We ran HSE06 hybrid DFT on Ag2CuAsS4 in I-4 and found that its calculated electronic band gap is 1.37 eV. We ran optB88-vdW on HfSe3 (hafnium triselenide) in P21/m, no. 11 and found that its minimum optical phonon frequency ω_min at the Γ point (imaginary modes negative) is 44.48 cm⁻¹. We ran r2SCAN meta-GGA on the silver thallium iodide AgTlI2 in I4/mcm, no. 140 (P = 3 GPa) and found that its cell volume per atom is 30.9 Å3/atom. In experiments on AgTlI2 (I4/mcm) at ambient pressure, the volume is 33.30 Å³/atom (diffraction). When the yttrium nickel germanide YNi2Ge in R-3m, no. 166 is calculated with TPSS, the near-Fermi-level density of states (DOS, window half-width ≈ 0.2 eV) is 0.633 states/eV per atom and the Fermi-surface average of v_F is 5.085 10⁵ m/s. We ran DFT-LDA on CdHgZn4S4Se2 in Cm and found that its calculated electronic band gap is 0.63 eV. When Bi2GeSe5Sn in R3m, no. 160 is calculated with r2SCAN+rVV10, the formation energy is -0.35 eV atom⁻¹. We ran DFT (PBEsol) on Mn3Pb in P63/mmc and found that its minimum optical phonon frequency ω_min at the Γ point (imaginary modes negative) is 23.34 cm⁻¹. When the Mn-Pd-Pt compound MnPd2Pt in P4/mmm, no. 123 is calculated with DFT (PBEsol) (remark: without LO-TO splitting), the highest-frequency Γ mode without LO–TO splitting is 230 cm⁻¹. When the Co-Sn compound CoSn in Cmcm, no. 63 is calculated with DFT-LDA, the near-Fermi-level density of states (DOS, window half-width ≈ 0.4 eV) is 1.011 states/eV per atom and the maximum zone-centre vibrational frequency of the computational cell is 251.6 cm⁻¹. We ran HSE06 hybrid DFT on the magnesium manganese oxide Mg2Mn3O8 in P63mc, no. 186 and found that its maximum atom-resolved spin moment is 2.731 μ_B. When the Ni-Au compound NiAu3 in I4/mmm, no. 139 is calculated with revTPSS, the cell volume per atom is 15.4 Å3/atom. When ZrNb2Si2C5 in P3m1 is calculated with HSE06 hybrid DFT, the near-Fermi-level density of states (DOS, window half-width ≈ 0.2 eV) is 0.275 states/eV per atom.